Simulation summary

NdLaTe6, sheet; PBEsol (remark: doubtful); density of electronic states g(E) within roughly 0.2 eV on either side of the Fermi level: 0.565 states/eV per atom; spin polarization near the Fermi level: 61.97 %
W [Im-3m]; PBE; density of electronic states g(E) within roughly 0.2 eV on either side of the Fermi level: 0.447 states/eV per atom; mean Fermi speed: 7.889 10⁵ m/s; G_VRH: 157.1 GPa; VRH Young's modulus: 403.2 GPa; second-order elastic constant C11: 526.9 GPa; second-order elastic constant C12: 202.2 GPa; vs lab value: shear modulus 157 GPa (polycrystal, 298 K), Young's modulus 407 GPa (wire), C11 501 GPa (bcc, single crystal, 298 K), C12 204.4 GPa (single crystal, 300 K)
B2 CoTi; WC (remark: doubtful: the cell isn't fully relaxed); density of electronic states g(E) within roughly 0.2 eV on either side of the Fermi level: 1.402 states/eV per atom; mean Fermi speed: 3.097 10⁵ m/s; largest single-site spin moment (m_max): 0.000 Bohr magnetons
SnAl2BaO6 [P4/mmm]; PBEsol; density of electronic states g(E) within roughly 0.2 eV on either side of the Fermi level: 0.249 states/eV per atom
LaSc3N [Pm-3m]; revTPSS; density of electronic states g(E) within roughly 0.2 eV on either side of the Fermi level: 1.172 states/eV per atom
NbBiPb2O6 [P4/mmm]; r²SCAN; density of electronic states g(E) within roughly 0.2 eV on either side of the Fermi level: 0.205 states/eV per atom
ZrTi2Ni2Si3 [Pm]; LAK; density of electronic states g(E) within roughly 0.2 eV on either side of the Fermi level: 0.932 states/eV per atom
NiPdGeSi [Pmn2_1], +1.6% biaxial strain in the (001) plane, other dimensions held; PBEsol; density of electronic states g(E) within roughly 0.2 eV on either side of the Fermi level: 0.267 states/eV per atom; E_strain: 7.624 meV/atom; ⟨σ∥⟩ (tension positive): 5.406 GPa